monoclinic Al$_5$Cu$_2$NiRh$_2$ in No. 12, uniaxially strained by -0.8% along [010]
functional: RPBE
atomic volume: 14 Å³/atom

tetragonal RhAl$_2$ in No. 123, shear strain of +6.75% between the [100] and [001] directions
functional: r2SCAN meta-GGA
near-Fermi-level density of states (DOS, window half-width ≈ 0.2 eV): 0.379 states/eV per atom
average Fermi velocity: 7.453 10⁵ m/s
strain energy: 14.20 meV atom⁻¹
shearing stress: 4.036 GPa

orthorhombic TaSiCSn in No. 25
functional: revPBE
near-Fermi-level density of states (DOS, window half-width ≈ 0.2 eV): 0.566 states/eV per atom
average Fermi velocity: 3.620 10⁵ m/s

orthorhombic Pb$_6$Mn$_3$Sr in No. 63
functional: DFT (PBE)
length of lattice vector a: 8.606 Å
cell length b: 28.04 Å
cell parameter along the c axis: 4.435 Å

orthorhombic Ti$_2$HfSiO$_8$ in No. 47
functional: DFT (PBEsol)
calculated E$_{gap}$: 1.3 eV

monoclinic niobium tetrabromide (NbBr$_4$) in No. 12, +4.5% biaxial (100) strain at constant perpendicular cell length
functional: PBE0
calculated smallest direct gap: 2.488 eV

B27 titanium monosilicide, uniaxially strained by -1% along [001]
functional: TPSS
near-Fermi-level density of states (DOS, window half-width ≈ 0.2 eV): 0.289 states/eV per atom

cubic Ni$_3$Cu in No. 221, pressure: 8 GPa
functional: LDA (VWN)
average Fermi velocity: 2.467 10⁵ m/s
maximum site-projected spin moment: 0.409 Bohr magnetons

monoclinic VTaH in No. 8, +1.5% biaxial (001) strain at constant perpendicular cell length
functional: rSCAN
near-Fermi-level density of states (DOS, window half-width ≈ 0.2 eV): 0.614 states/eV per atom
average Fermi velocity: 4.483 10⁵ m/s

tetragonal Pd$_2$LaGe$_2$ in No. 139, uniaxial [001] strain of -4.5%, laterally clamped
functional: revTPSS
calculated E$_{gap}$: 0.0 eV
expt.: unstrained Pd2LaGe2 (I4/mmm): band gap 0 eV (a metal, no gap)

orthorhombic ZrHfSi$_2$O$_8$ in No. 21, uniaxially strained by -0.5% along [100]
functional: DFT (PBE)
softest optical mode frequency at q = 0 (negative if unstable): 100.2 1/cm

tetragonal WMoSrBaO$_8$ in No. 82
functional: DFT (PBEsol)
calculated density: 5.668 g/cm³
average distance from each atom to its closest neighbor: 1.920 Å
length of lattice vector a: 5.505 Å
cell parameter along the c axis: 12.23 Å
⟨d⟩ from the Sr site to its 8 NNs: 2.626 Å